Calculated properties

crystal  space group  case  functional  calculated bandgap energy [eV]  measured
Ba7CuAl17Se32  P1  -  HSE06  2.79  -
LiVMoO6  Cm, monoclinic  -  HSE06  4.19  -
LiSnP  P6_3mc, hexagonal  -  HSE06  0.52  -
ordered Hf0.5Zr1.5Pd  Fd-3m, cubic  -  r²SCAN  0.00  -
potassium niobium oxide  P2/c, monoclinic  -  HSE06  5.18  -
MgSn2F9  P-1, triclinic  -  r²SCAN  3.59  -
MnFe3Al4  Im-3m, cubic  NSP calculation  r²SCAN  0.00  -
Zn3WN4  Pmn21  -  an optimally tuned hybrid with spin-orbit coupling  3.87  band gap = 4.0 eV (powder, diffuse reflectance)